Computed values

HSE06 gives an Au atom occupying a Mo lattice site (AuMo) (6-fold site) in beta′-molybdic oxide (site fraction 1/8) a calculated widest gap near the Fermi level of 1.960 eV, a calculated gap between filled and empty levels of 1.960 eV, a net spin moment of the cell of 1 μB and a largest spin moment on one atom of 0.866 μB. As measured, undoped MoO3 (Pnma) has a band gap of 2.8 eV (powder, diffuse reflectance).

r²SCAN+rVV10 gives a neutral Mn-on-Zn antisite in MnAu5Zn2 (Pbam) (32-atom cell, from the pure elements) (remark: doubtful: it includes the strain energy of another functional's geometry) a formation energy of -0.3 eV.

PBEsol predicts that AlGa5Si6P6 (Cm) has a mean electronic relative permittivity of 11.51 and a long-wavelength refractive index (mean over directions) of 3.393.

WC predicts that a (001) film of Sc₄TiSb₅ (~14 Å slab cut parallel to the {100} planes of the cubic parent structure) has a calculated band gap of 0.0 eV.

HSE06 predicts that the NiAgCu₂In₂(11-20) surface (P3m1) (6.6 Å thick film) (remark: doubtful) has a density of states within about 0.2 eV of the Fermi level of 0.319 states/eV per atom.

r2SCAN gives neutral Li in an interstitial position (Liᵢ) in ordered Mg₀.₁₂₅Zn₀.₈₇₅O (C2) (32 atoms per supercell) a largest shift of a host atom of 0.192 Å.

PET-OMat-S (machine-learned potential) predicts that IrNi₃ (P4/mmm) has an elastic constant C44 of 148.8 GPa, a Poisson's ratio (Hill average) of 0.302, a longitudinal speed of sound in a polycrystal of 5.246 km/s, a transverse speed of sound in a polycrystal of 2.796 km/s and an elastic Debye temperature of 408.0 K.

PBEsol predicts that an Au atom occupying an Ag lattice site (AuAg) (3-fold site) in Ag₂BiO₃ (Pnn2) (site fraction 1/8) has a substitution energy of 0.5 eV.

LDA gives the (100) surface of MgS (P42/mnm) (10.2 Å film) an ionization energy of 6.7 eV.

rev-vdW-DF2 predicts that a W atom occupying a Ti lattice site (WTi) in L21 TiCo₂Al (site fraction 1/8) has a density of states within about 0.4 eV of the Fermi level of 0.611 states/eV per atom, a spin polarisation near the Fermi level of 34.13 %, a net spin moment of the cell of 9.832 μB and a largest spin moment on one atom of 0.707 μB.

GFN1-xTB (tight binding) predicts that a Te atom occupying a Se lattice site (TeSe) (next to 3 Mo) in NbMo₃S₄Se₄ (Pmm2) (site fraction 1/8) has a density of states within about 0.4 eV of the Fermi level of 0.377 states/eV per atom.

HSE06 predicts that Sn₄GeSi₇ (Cm) has a density of states within about 0.4 eV of the Fermi level of 0.028 states/eV per atom.

SG4 predicts that CdPbAsSb (Cc) has a density of states within about 0.4 eV of the Fermi level of 0.167 states/eV per atom.

LDA predicts that a neutral In-on-Zr antisite in Zr4InGe (P4/mcc) (24-atom cell, from the pure elements) (remark: doubtful: it includes the strain energy of another functional's geometry) has a formation energy of 0.8 eV.

HSE06 gives a neutral vacancy on the W sublattice (VW) (site 1 of 4) in TaW₄MoN₆ (P3m1) (48 atoms per supercell) a density of states within about 0.4 eV of the Fermi level of 0.421 states/eV per atom.

SCAN+rVV10 predicts that RbSnBi (P63mc) has a calculated gap between filled and empty levels of 0.193 eV.

r2SCAN predicts that CaSrCd2 (R3m) has a volume of 36 Å³ per atom.

HISS+SOC gives the Ir₂ZnAl(110) surface (Fm-3m) (12.7 Å thick film) a calculated band gap of 0.0 eV.

PET-OMAD-S (machine-learned potential) predicts that a neutral vacancy on the Si sublattice (VSi) in Ti₃Ni₄Ge₂Si₂ (C2/m) (relative to the pure elements, supercell of 33 atoms) has a formation energy of 3.0 eV.

PBEsol gives Fe₃As (Pm-3m) a volume of 12 Å³ per atom.

HSE06+D3(BJ) predicts that a sheet of Ga2TeS (P63mc) (4 layers) has a calculated smallest direct gap of 0.292 eV.

mBEEF gives Cd substituting for Al in Ag2Zn3Al2 (C2/m) (1 in 8) a density of states within about 0.4 eV of the Fermi level of 0.307 states/eV per atom.

r2SCAN gives Sc₃InGa₂N₆ (Pm) a lattice constant a of 4.499 Å, a lattice constant b of 4.482 Å and a lattice constant c of 6.934 Å.

PBEsol gives the TaMnCo₂(110) surface (Fm-3m) (8.3 Å thick film) a surface energy of 2.5 J/m².

PBEsol predicts that the ordered In₀.₅Ga₀.₅As(11-20) surface (R-3m) (7.7 Å thick film) has a work function of 4.9 eV.

MS1 gives ScHf2Zr4 (R-3m) a density of states within about 0.2 eV of the Fermi level of 0.939 states/eV per atom.

PBEsol gives Zn substituting for Ga (site 3 of 3) in FeGa (R-3m) (1 in 13) a density of states within about 0.4 eV of the Fermi level of 0.749 states/eV per atom, a spin polarisation near the Fermi level of -30.40 %, a net spin moment of the cell of 23.14 μB and a largest spin moment on one atom of 2.112 μB.

r2SCAN gives a (11-20) film of IrCo₂Ni (ca. 8 Å thick, outermost cobalt exchanged for platinum) (remark: doubtful: the cells may differ in a second way, such as a distortion that only some of them made, so their differences needn't come from the stated change) a work function of 4.7 eV.

r2SCAN predicts that SnGe6 (R-3m) has a lattice constant a of 4.109 Å and a lattice constant c of 70.55 Å.

MACE-MPA-0 (machine-learned potential) predicts that Ce₂InGe₂ (P4/mbm) has a volume of 25 Å³ per atom. Experimentally, it has a volume of 25.06 Å³/atom (diffraction).

PBEsol gives SrAu3Zn2 (P6/mmm) a formation energy of -0.5 eV per atom.

r²SCAN+SOC gives Pt₂Ni (I4/mmm) a magnetic moment of 0.5 μB per atom.